First-principles data

Within rev-vdW-DF2, GeSc₂SeTe₃ (R3m) is found to have a mean atomic volume of 29.4 Å³ per atom.
Within r²SCAN, Zn₄TeSeS₂ (Cm) is found to have a mean atomic volume of 22.5 Å³ per atom.
Zr3HfO8 (Pmmm) was studied in GGA-PBEsol, where its mean atomic volume equals 10.8 Å³ per atom.
Mg3CdF8 (Pmmm) was studied in LDA, where its mean atomic volume equals 11.9 Å³ per atom.
CdZn₂O₃ (Cm) was studied in CHGNet 0.3.0 (machine-learned potential), where its mean atomic volume equals 13.8 Å³ per atom.
NaTaO3 (R3c) was studied in GGA-PBEsol, where its mean atomic volume equals 11.9 Å³ per atom. Experimentally, NaTaO3 (Pnma) has a volume of 12.54 Å³/atom (diffraction).
Within MACE-MPA-0 (machine-learned potential), Hf₃ZrO₈ (I4̄2m) (uniaxially strained by +1% along [001]) is found to have a mean atomic volume of 11.5 Å³ per atom.
Within GGA-PBEsol, LaIn₃ (Pm3̄m) is found to have a mean atomic volume of 26.0 Å³ per atom.
CoIrAl₂ (P4/mmm) was studied in GGA-PBE, where its mean atomic volume equals 12.7 Å³ per atom.
Within MACE-MPA-0 (machine-learned potential), NiCu₅ (R3̄m) is found to have a mean atomic volume of 14.3 Å³ per atom.
Pb₇SnS₄Se₄ (Cmmm) was studied in PET-MAD-S 1.6 (machine-learned potential), where its mean atomic volume equals 27.9 Å³ per atom.
Within PBE+D3(BJ), SnNbS₄ (P3m1) is found to have a mean atomic volume of 20.6 Å³ per atom.
Within LDA, Si₅C₃Ge₂ (Imm2) (P = 3 GPa) is found to have a mean atomic volume of 13.9 Å³ per atom.
Within PET-OMat-S (machine-learned potential), LiInO2 (I41/amd) is found to have a mean atomic volume of 11.4 Å³ per atom.
Within PET-OMat-S (machine-learned potential), TaMn₃Zn₄ (Cmmm) (+1.5% (100) biaxial strain) is found to have a mean atomic volume of 14.3 Å³ per atom.
Co2IrPd2Si5 (P4mm) was studied in MACE-MPA-0 (machine-learned potential) (remark: doubtful: it relaxed to a cell whose proportions differ from the given one's by over 8%), where its mean atomic volume equals 12.5 Å³ per atom.